DFT results

- indium monotelluride (InTe) [R3m]: LAK calculated direct gap Eg,dir 0.851 eV; vs experiment: InTe (tetragonal TlSe-type, I4/mcm): band gap = 0.4 eV (77 K, scanning tunnelling spectroscopy)